First-principles data

Task: estimate the PET-OMat-S (machine-learned potential) result for YRu2Ge2 [I4/mmm].
Answer: volume per atom 17.9 Å³ per atom
In the lab, it shows a volume of 17.56 Å³/atom (diffraction).

Task: estimate the DFT-PBE result for Dy3Ni6Al2 [Im-3m].
Answer: enthalpy of formation -0.57 eV atom⁻¹

Task: estimate the LAK result for LaAl4 [I4/mmm].
Answer: electronic density of states near the Fermi level (within about 0.2 eV) 0.469 states/eV per atom

Task: estimate the rev-vdW-DF2 result for BaCuP [P63/mmc].
Answer: volume per atom 23.7 Å³ per atom

Q: What does DFT-PBEsol give for MgMnTe2 [Cm] (+1.5% uniaxial strain parallel to [001])?
A: The volume per atom is 31.5 Å³ per atom.

Task: estimate the DFT-PBE result for ZrTiN2 [R-3m].
Answer: electronic density of states near the Fermi level (within about 0.2 eV) 0.408 states/eV per atom

Task: estimate the LAK result for Sr2TiNbSe6 [P4/mmm].
Answer: computed band-gap energy 0.00 eV

Task: estimate the DFT-PBEsol result for Pb3SnTi2O9 [Pmm2].
Answer: crystal density 8.369 g/cm3, ⟨dNN⟩ 2.029 angstrom, cell parameter a 3.957 angstrom, b lattice parameter 11.79 angstrom, lattice constant c 4.167 angstrom and mean Sn-site bond distance (CN = 6) 2.052 angstrom

Q: What does DFT-PBE give for Pt3SSe4Te [Cm]?
A: The electronic density of states near the Fermi level (within about 0.2 eV) is 0.440 states/eV per atom.

Task: estimate the DFT-PBE result for K2NaCl3 [P3m1] (P3m1 ordering, 33% unlike pairs).
Answer: volume per atom 29.1 Å³ per atom

Task: estimate the DFT (LDA) result for rock-salt AgCl [Fm-3m].
Answer: harmonic mean of the directional hole effective masses 0.623 m0

Task: estimate the DFT-HSE06 result for an isolated sheet of SnGeSe2 (uniaxial Δa/a0 = +1%, with a the shortest lattice vector) (remark: doubtful: the k-points may have missed a band edge, or a crossing of bands).
Answer: IP 5.13 eV